{"formula": "CsBe4(BO3)3", "sg": "Pnma, no. 62", "xc": "DFT (r2SCAN)", "bulk modulus [GPa]": 83}
{"formula": "La8MgAl7O24", "sg": "Pm-3m, no. 221", "xc": "DFT (r2SCAN)", "bulk modulus [GPa]": 201}
{"formula": "Ba7PbW16O48", "sg": "C2/m, no. 12", "xc": "r2SCAN+U", "bulk modulus [GPa]": 91}
{"formula": "Ca3Ag3SiP2", "sg": "P-62m", "xc": "DFT (r2SCAN)", "bulk modulus [GPa]": 72}
{"formula": "SO3 (sulfur(VI) oxide)", "sg": "P21/c, no. 14", "xc": "r2SCAN+rVV10", "bulk modulus [GPa]": 17}
{"formula": "MgZn2-type ZrFe2", "xc": "DFT (r2SCAN)", "bulk modulus [GPa]": 134, "measured": "ZrFe2 (Fd-3m): bulk modulus = 129 GPa (polycrystal, sound velocities)"}
{"formula": "Pd3Te4", "sg": "P-3m1, no. 164", "xc": "DFT (r2SCAN)", "bulk modulus [GPa]": 75}
{"formula": "Na2Pd3P3", "sg": "Immm", "xc": "DFT (r2SCAN)", "bulk modulus [GPa]": 88}
{"formula": "PbZr15O32", "sg": "P1, no. 1", "xc": "DFT (r2SCAN)", "bulk modulus [GPa]": 180}
{"formula": "Pt5S4", "sg": "P21/c", "xc": "r2SCAN+rVV10", "bulk modulus [GPa]": 173}
{"formula": "WRu2Be", "sg": "Fm-3m", "xc": "DFT (r2SCAN)", "bulk modulus [GPa]": 290}
{"formula": "La2Th2C3", "sg": "R-3m", "xc": "DFT (r2SCAN)", "bulk modulus [GPa]": 56}